Simulation summary

PET-OMat-S (machine-learned potential) predicts that BaCoF6 [R-3m, rhombohedral] has a c44 of 13.96 GPa, a Hill-averaged Poisson ratio of 0.333, a longitudinal wave velocity of the polycrystalline aggregate of 3.932 km/s, a polycrystalline transverse sound velocity of 1.967 km/s and an elastic Debye temperature θ_D of 270.8 K.

OFR2 gives V2W3C2N3 [P-6m2, hexagonal] a V/N of 9.7 Å³ per atom.

GGA-PBEsol gives Zn5STe4 [I-4m2] (remark: doubtful) an ε(0) of 11.5.

BLYP gives CsNaIn2Br4 [P2/m, monoclinic] a reciprocal of the direction-averaged inverse hole effective mass of 0.997 m_e.

r²SCAN predicts that molybdenum digermanide (MoGe2) [P6_222, hexagonal] has a V/N of 15.0 Å³ per atom. Experimentally, MoGe2 (Pnma) has a volume of 15.65 Å³/atom (diffraction).

r²SCAN gives MgZnSe2 [I-42d, tetragonal] a V/N of 24.4 Å³ per atom.

PET-OMAD-S (machine-learned potential) predicts that Al4PAs3 [R3m] has a V/N of 22.3 Å³ per atom.

HLE16 gives K2VMnF6 [Fm-3m, cubic] (remark: doubtful) an effective mass of electrons of 2.61 m_e.

GGA-PBEsol predicts that Zr2TiCu2In3 [Amm2, orthorhombic] has a density of electronic states g(E) within roughly 0.2 eV on either side of the Fermi level of 0.769 states/eV per atom, a spin polarization near the Fermi level of -10.25 % and a maximum local spin moment of 0.229 Bohr magnetons.

WC gives chalcopyrite copper indium disulfide [I-42d, tetragonal] a V/N of 20.8 Å³ per atom. In experiments on it, the volume is 21.22 Å³/atom (diffraction).

HSE06 predicts that Rb2CsIrO6 [Fm-3m] has a computed electronic band gap of 1.47 eV.

HSE06 gives Cd4HgZnS6 [P3m1, trigonal] (on the lattice of Cd4HgZnSe6) a computed direct gap E_g,dir of 1.365 eV.

v2-sregTM predicts that Fe4Al3 [I4/mmm, tetragonal] (+1.5% uniaxial strain along [001]) has a density of electronic states g(E) within roughly 0.2 eV on either side of the Fermi level of 0.472 states/eV per atom, a spin polarization near the Fermi level of -1.59 % and a maximum local spin moment of 2.406 Bohr magnetons.

BEEF-vdW predicts that HfMoCN [Pmn2_1, orthorhombic] has a computed electronic band gap of 0.00 eV.

HISS+SOC gives MgIr3 [Imm2, orthorhombic] a computed electronic band gap of 0.00 eV.

r2SCAN+D3(BJ) gives H3BOF4 [P-1] (at 1.5 GPa) a unit cell dimension b of 5.880 Å, a unit-cell parameter c of 6.099 Å, a mass per unit volume of 2.370 g cm⁻³, a mean NN distance of 1.217 Å, a shortest bond length from F to its first coordination sphere of 1.371 Å and a distance from fluorine to the furthest atom in its first coordination sphere of 1.606 Å. Measurements on H3BOF4 (P-1) find a = 4.758, b = 6.047, c = 6.352 Å (on the paper's own axes).

v2-sregTM gives NbNiPt [C2/c, monoclinic] (+4.5% biaxial strain in the (001) plane, other dimensions held) a density of electronic states g(E) within roughly 0.2 eV on either side of the Fermi level of 0.768 states/eV per atom.

GGA-PBEsol predicts that Ta3Mn3Ir3Al2Tl [Imm2, orthorhombic] (remark: doubtful: the gap is so narrow that the bands may be crossed or inverted) has a computed electronic band gap of 0.08 eV.

SevenNet-l3i5 (machine-learned potential) predicts that Sr3GaO [Pm-3m, cubic] has a bulk modulus B_0 of 34 GPa.

r²SCAN predicts that AgCu2I4 [P-42m, tetragonal] (+2.4% biaxial strain in the (001) plane) has a lattice strain Δd/d_0 of the (001) planes of -3.457 %.

r2SCAN+D3(BJ) gives GaBiSe [P2_1/m, monoclinic] (on the lattice of AlBiSe) (remark: without LO-TO splitting) a highest optical phonon frequency at Γ of 257 cm-1.

HSE06 gives Mg2AuGaSe4 [I-42m] (at 4 GPa) (remark: without LO-TO splitting) a highest optical phonon frequency at Γ of 315 cm-1.

r²SCAN predicts that In2Ge2ScGaTe6 [C2, monoclinic] has a lowest zone-center optical phonon frequency (negative if imaginary) of -74.01 cm-1.

r²SCAN predicts that Ba6S5Te [C2/m, monoclinic] (+4.5% shear strain between [001] and [010]) has a mean NN distance of 3.169 Å, a shortest bond length from S to its first coordination sphere of 3.121 Å and a distance from sulfur to the furthest atom in its first coordination sphere of 3.342 Å.

PBEsol0 gives Ag2HgSnS2Se2 [Fmm2, orthorhombic] (-2.4% biaxial strain in the (001) plane) a computed direct gap E_g,dir of 1.123 eV.

PET-OMat-S (machine-learned potential) gives Cu3AsSe4 [P-43m] (at 0.5 GPa) a V/N of 21.9 Å³ per atom.

LDA gives CsTlCu2Br2Cl2 [C2, monoclinic] a V/N of 28.5 Å³ per atom.

PET-OMAD-S (machine-learned potential) gives PtRuCuAl3 [Pmm2, orthorhombic] a formation energy from the elements of -0.21 eV per atom.

GGA-PBEsol gives Ta4TiCN4 [P3m1, trigonal] a c13 of 131.4 GPa, a c33 of 811.2 GPa, a c44 of 155.2 GPa, a maximum local spin moment of 0.349 Bohr magnetons, a Hill-averaged Poisson ratio of 0.244 and a longitudinal wave velocity of the polycrystalline aggregate of 6.731 km/s.

PET-MAD-S 1.6 (machine-learned potential) predicts that InGa2AsSb2 [Cm] has a V/N of 28.6 Å³ per atom.

LDA predicts that CdAs2 [I4122] (at 1.5 GPa) has a V/N of 23.0 Å³ per atom.

mBEEF predicts that Sc3Pt2 [P-3m1] has a density of electronic states g(E) within roughly 0.2 eV on either side of the Fermi level of 0.501 states/eV per atom.